First-principles data

Formula; Symmetry; Case; Method; Remark; Result; expt.
Hf4Al2CB; P-3m1, #164; -; WC; -; theoretical E_gap 0.00 eV; -
Sc4OSe3; Cmmm; -; DFT-PBEsol; -; "Voigt–Reuss–Hill shear modulus 57.88 GPa; VRH-averaged elastic modulus E 145.8 GPa; Poisson's ratio (Hill) 0.259; polycrystalline longitudinal elastic wave velocity vl 5.889 km/s; shear sound speed (polycrystalline) 3.357 km/s; Debye temperature (elastic) 427.9 K"; -
ordered Zr0.5Ti0.5N; R-3m, #166; -; DFT-PBEsol; -; "resistivity–mean free path product in the basal plane 7.252 10⁻¹⁶ Ω m²; (ρλ)_c 6.578 10⁻¹⁶ Ω m²; energy difference ΔE with respect to the P-6m2 phase -83.96 meV atom⁻¹"; -
ScHfIrAg; F-43m, #216; fixed ScHfIrRh cell; DFT (r2SCAN); -; "electron-phonon coupling constant λ 0.645; average distance an electron travels between collisions at room temperature 3.265 nm"; -
2H-CuAlO2; P63/mmc; -0.8% biaxial strain in the (10-10) plane; HSEsol; without LO-TO splitting; highest optical phonon frequency at Γ 898 cm-1; unstrained CuAlO2 (delafossite, R-3m): highest zone-centre phonon = 767 cm⁻¹ (powder, Raman spectroscopy)
ordered Ge0.25Si0.75; R3m, #160; -; DFT (r2SCAN); -; "a-axis lattice constant 3.885 Å; length of lattice vector c 38.06 Å; ρ_calc 3.142 g/cm³; mean distance to the closest neighbouring atom 2.369 Å"; -
NaMoTl2F6; Fm-3m, #225; +2% (111) biaxial strain, out-of-plane dimension fixed; hybrid DFT (HSE06); -; "largest local magnetic moment (spin contribution) 2.001 μB; ΔE vs. the undeformed cell 3.639 meV atom⁻¹; ⟨σ∥⟩ (tension positive) 1.657 GPa"; -
ordered Mg0.4Cd0.4Hg0.2Te; R3m, #160; under biaxial strain of -1.2% in the (0001) plane; hybrid DFT (HSE06); -; "a-axis lattice constant 4.564 Å; length of lattice vector c 56.88 Å; ρ_calc 5.399 g/cm³; mean distance to the closest neighbouring atom 2.804 Å; shortest Cd nearest-neighbour distance 2.818 Å; maximum distance from Cd to its first-shell neighbors 2.843 Å"; -
Si2CGe; Pmn21, #31; -; rev-vdW-DF2; -; density of states within about 0.2 eV of the Fermi energy 0.169 states/eV per atom; -
kesterite Cu2ZnGeS4; I-4; +3% biaxial strain in the (100) plane, other dimensions held; DFT (r2SCAN); -; theoretical E_gap 0.77 eV; unstrained Cu2ZnGeS4 (kesterite, I-4): optical gap = 1.85 eV (powder, 298 K, direct-transition Tauc plot, synthesized with 5% sulfur excess, diffuse reflectance)
Nb2CuC; P63/mmc, #194; -; MS-B86bl; -; theoretical E_gap 0.00 eV; -
TiF; R-3m, #166; at p = 1.5 GPa; HISS; -; "density of states within about 0.2 eV of the Fermi energy 0.233 states/eV per atom; ⟨vF⟩ 1.451 10⁵ m/s"; -
GaAl2As3; I-4m2, #119; under biaxial strain of +1.2% in the (110) plane; DFT (r2SCAN); -; volume 23.1 Å3/atom; -
Sn7S2Se2Te3; C2/m, #12; -; DFT (r2SCAN); -; "a-axis lattice constant 19.14 Å; cell parameter along the b axis 4.307 Å; length of lattice vector c 10.49 Å; ρ_calc 5.931 g/cm³; mean distance to the closest neighbouring atom 2.942 Å; angle β between the conventional lattice vectors a and c 111.5 deg"; -
Ag5PdSn2; I4/mmm, #139; -; DFT (r2SCAN); -; formation energy from the elements -0.04 eV/atom; -
AgCoSe2; I-42d; -; HSEsol; -; theoretical E_gap 0.00 eV; -
ordered Sc0.75In0.25N; Pm-3m, #221; -; DFT-PBEsol; -; "lowest Γ-point phonon frequency excluding acoustic modes (imaginary reported as negative) 158.4 cm-1; Tr(κL)/3 at room temperature 18.43 W/m-K; average κL at room temperature (isotopically pure) 18.45 W/m-K"; -
NbWAl; Imma; -; DFT-PBEsol; -; "density of states within about 0.4 eV of the Fermi energy 0.656 states/eV per atom; maximum phonon frequency at Γ (simulation cell) 525.5 cm-1"; -
Be2Mg2STe3; P-4m2; -; PBEsol+D3; -; volume 24.2 Å3/atom; -
BiSbOS2; P4/nmm, #129; under biaxial strain of -1.5% in the (001) plane; r2SCAN+D3(BJ); -; lattice strain Δd/d0 of the (001) planes 1.104 %; -
ordered In0.6Al0.4P0.4As0.6; R3m, #160; -; hybrid DFT (HSE06); -; electron effective mass 0.09 m_0; -
InGa2B2As5; R3m; on the lattice of InGa2B2P5; DFT-PBEsol; -; density of states within about 0.2 eV of the Fermi energy 0.110 states/eV per atom; -
ordered ZrS0.5Se0.5Te; P3m1, #156; under uniaxial strain of +0.5% in the [11-20] direction; HSE06+D3(BJ); -; "density of states within about 0.2 eV of the Fermi energy 0.108 states/eV per atom; ΔE vs. the undeformed cell 0.174 meV atom⁻¹; axial stress under uniaxial loading (tensile positive) 0.430 GPa"; -
NbGaBr6; R-3, #148; -; DFT (r2SCAN); -; electron effective mass 0.54 m_0; -